## Mg₂Y [Fd3̄m]
r2SCAN meta-GGA results
heat of formation: -0.12 eV/atom
measured: Mg2Y (P63/mmc): formation enthalpy -36.01 kJ/mol, or -0.1244 eV/atom (calorimetry)

## BaSr₂MgO [P4/mmm]
HSE06 hybrid DFT results
bulk modulus: 30 GPa

## rutile germania, [001]–[100] shear strain: +1.8%
r2SCAN meta-GGA results
remark: doubtful: the cell may not be fully relaxed; without LO-TO splitting
highest optical phonon frequency at Γ: 855 cm^-1
measured: unstrained GeO2 (rutile-type, P42/mnm): highest zone-centre phonon 873 cm⁻¹ (300 K, micro-Raman spectroscopy)

## Cd₂Al₂Se₅ [P3̄m1]
TM results
remark: doubtful: it includes the strain energy of another functional's geometry
heat of formation: -0.65 eV/atom

## SrIrZn₂ [R3m], under biaxial strain of -4.5% in the (0001) plane
r2SCAN meta-GGA results
strain along the (0001) plane normal: 3.242 %

## NaTe [P6₃/mmc]
PBEsol+D3 results
remark: doubtful: it includes the strain energy of another functional's geometry
heat of formation: -0.66 eV/atom
measured: NaTe (phase not stated): formation enthalpy -173.3 kJ/mol, or -0.8981 eV/atom

## BaSrSc2Te6 [Cm]
MVS results
calculated band-gap energy: 1.57 eV

## GeSi₂ [P3m1], [0001] axis strained uniaxially by -2.4%
MS1 results
energy difference ΔE with respect to the unstrained lattice: 8.130 meV/atom
tension-positive uniaxial stress: -5.027 GPa

## TiSiC₂ [R3m], under 4.5 GPa
DFT (PBEsol) results
V/N: 11.3 A^3/atom

## MgCuAs [P4/nmm]
r2SCAN meta-GGA results
cell length a: 3.961 Å
cell length c: 6.269 Å
density ρ: 5.497 g/cc
average nearest-neighbor distance: 2.582 Å
mean bond length at the As site for 9-fold coordination: 2.684 Å
measured: a = 3.95, c = 6.22 Å (Cu2Sb type)

## Rb₂LiAlCl₆ [Fm3̄m]
r2SCAN meta-GGA results
remark: doubtful
hole conductivity effective mass (directional harmonic mean): 1.329 m₀

## Cd₃Sn₂Se₄Te [R3m]
DFT (PBEsol) results
calculated band-gap energy: 0.00 eV

## platinum diselenide (PtSe₂) [R3̄m], under 2 GPa
rVV10 results
remark: without LO-TO splitting
highest optical phonon frequency at Γ: 213 cm^-1

## B2 RhAl [Pm-3m], -2% biaxial strain in the (110) plane
HSE06 hybrid DFT results
lowest optical phonon frequency at Γ (imaginary shown as negative): 274.9 cm^-1

## magnesium gallate (MgGa₂O₄) [Cmcm], fixed MgAl₂O₄ cell
DFT (PBEsol) results
static dielectric constant ε_0: 18.6
measured: unstrained MgGa2O4 (spinel, Fd-3m): static permittivity 9.3 (maximum value among ceramics)

## RbMgAuS2 [Cmme]
HISS+SOC results
calculated minimum direct energy gap: 3.177 eV

## CaMgLaAg [P4mm]
HSE06 hybrid DFT results
remark: doubtful
avg. Fermi velocity v_F: 3.980 10⁵ m/s

## 3R-TaS2 [R3m], -3% uniaxial strain along [0001], other dimensions held
DFT-LDA results
N(E) within ~0.2 eV of E_F: 0.756 states/eV per atom
avg. Fermi velocity v_F: 2.925 10⁵ m/s
energy difference ΔE with respect to the unstrained lattice: 3.513 meV/atom
tension-positive uniaxial stress: -2.137 GPa

## Au₃SeF₂ [Immm]
SevenNet-0 (machine-learned potential) results
V/N: 19.3 A^3/atom

## MgGeSe2 [P63mc]
MVS results
m_e*: 0.37 m₀

## TiTaIn₂ [P4/mmm]
HSE06 hybrid DFT results
calculated band-gap energy: 0.00 eV

## MoRu2Al [P4/mmm]
vdW-DF-C09 results
N(E) within ~0.2 eV of E_F: 0.591 states/eV per atom
avg. Fermi velocity v_F: 4.863 10⁵ m/s

## MgCdPb2P4 [I-4]
HISS results
calculated band-gap energy: 0.93 eV

## SrZnC₂N₄ [Cmcm]
DFT (PBEsol) results
hole conductivity effective mass (directional harmonic mean): 1.572 m₀
Hill shear modulus: 18.95 GPa
polycrystalline Young's modulus (Hill): 52.28 GPa
Poisson's ratio (Hill): 0.379
polycrystalline longitudinal elastic wave velocity v_l: 5.326 km/s
aggregate shear-wave velocity V_S: 2.349 km/s

## Sc3Y2GaN6 [P-6m2]
DFT (PBEsol) results
bulk modulus: 152 GPa

## TaHfWMo [F4̄3m], fixed TaNbWMo cell
DFT (PBEsol) results
λ: 0.612
electron mean free path (EMFP) at 300 K: 5.994 nm

## Rb₂TiBr₄Cl₂ [I4/mmm]
HSE06 hybrid DFT results
remark: doubtful: it includes the strain energy of another functional's geometry
energy of mixing ΔE_mix (reference states: Rb₂TiBr₆ and Rb₂TiCl₆, both in space group Fm3̄m): 1.411 meV/atom

## Na₂TlNbO₄ [I4̄2m], under biaxial strain of -2% in the (001) plane
r2SCAN+D3(BJ) results
remark: without LO-TO splitting
highest optical phonon frequency at Γ: 815 cm^-1

## tetragonal strontium dicarbide [I4/mmm], under biaxial strain of -2.4% in the (110) plane
DFT (PBEsol) results
remark: without LO-TO splitting
highest optical phonon frequency at Γ: 1888 cm^-1
measured: unstrained SrC2 (I4/mmm): highest zone-centre phonon 1847 cm⁻¹ (powder, Raman)

## Ga₂NAs [R3m]
DFT (PBEsol) results
N(E) within ~0.2 eV of E_F: 0.141 states/eV per atom

## WSSe [R3m]
HSE06+D3(BJ) results
calculated minimum direct energy gap: 2.208 eV
measured: WSSe (alloy, P63/mmc): optical gap 1.77 eV (1 layer, micro-photoluminescence peak)

## indium vanadate (InVO₄) [I4₁/a]
r2SCAN+D3(BJ) results
static dielectric constant ε_0: 19.6